Formula  Space group  Case  Method  Volume [Å³ per atom]  measured
PtGe₂  Fm3̄m, no. 225  -  TPSS  18  PtGe2 (Pnnm): volume 17.39 Å³/atom (diffraction)
LuAuGe  P6₃mc, no. 186  +1% uniaxial strain along [1-100]  DFT (PBEsol)  20  unstrained LuAuGe (P63mc): volume 19.68 Å³/atom (diffraction)
Hg₄ZnS₂Te₃  R3m, no. 160  -  PBE0  30  -
SnSi3CGe3  Pmm2  -  HISS+SOC  19  -
Er2BiTe  R-3m  at 4.5 GPa  DFT (PBEsol)  28  -
Sr₂GeS₄  P2₁/m, no. 11  -  SevenNet-l3i5 (machine-learned potential)  26  -
Cs₂Cd₂F₄BrCl  I4mm, no. 107  -  WC  25  -
BaSr2CaSe4  P2/m  -1% uniaxial strain along [100]  mBEEF  32  -
Zn₂Ge₂P₃Bi  C2, no. 5  -  N12-SX  22  -
Ta₄InC₂P  P6̄m2, no. 187  -  HSEsol  14  -
Si₄GeSn₃  R3, no. 146  -  r2SCAN meta-GGA  23  -
HgZn3S2Te2  R3m  -  r2SCAN meta-GGA  25  -
Hf2ZrS6  Cm  +2% uniaxial strain along [100]  PET-OMAD-S (machine-learned potential)  22  -
Nb₃Ge₅As  C2, no. 5  -  DFT (PBEsol)  16  -
MgTe  F4̄3m, no. 216  -1% uniaxial strain along [110]  PET-OMAD-S (machine-learned potential)  33  unstrained MgTe (P63mc): volume 32.42 Å³/atom (diffraction)
Ta₅ZrC₃  P3m1, no. 156  -  r2SCAN meta-GGA  14  -
SrAuIn₂Ge  I4mm, no. 107  +1% uniaxial strain along [110]  DFT (PBEsol)  24  -
Lu₂Si₂O₇  P2₁/c, no. 14  -  SevenNet-0 (machine-learned potential)  13  Lu2Si2O7 (C2/m): volume 12.51 Å³/atom (293 K, diffraction)
Li2MgH4  I4/mmm  -  r2SCAN+D4  10  -
In₃TePS  P3m1, no. 156  -  TM  23  -
RbKZnSn  P21/m  -  r2SCAN+D3(BJ)-ATM  36  -
ZrIr₂As₂  I4/mmm, no. 139  -  r2SCAN meta-GGA  17  -
Sc6GaN7  I4/mmm  -  HSE06 hybrid DFT  11  -
NbTi₄Mo  P3m1, no. 156  -  PET-OMat-S (machine-learned potential)  17  -
PdCuAl₂  Fm3̄m, no. 225  -  AM05  14  -
In₃AlAs₂Bi₂  P3m1, no. 156  -  r2SCAN meta-GGA  32  -
Ba₂CaCdC₄O₁₂  Pm, no. 6  -  mBEEF  14  -
ScInAl₂N₄  C2/m, no. 12  +2% biaxial strain in the (001) plane  DFT (PBEsol)  10  -
Si₂GeC  Cm, no. 8  -  mBEEF  15  -
Mg₂NiAu₃  R3̄m, no. 166  -  DFT (PBEsol)  17  -
InGa₂Ge  Pmmm, no. 47  -  r2SCAN meta-GGA  21  -
TaCr₂  Fd3̄m, no. 227  -  PET-OMat-S (machine-learned potential)  14  TaCr2 (P63/mmc): volume 14.11 Å³/atom (diffraction)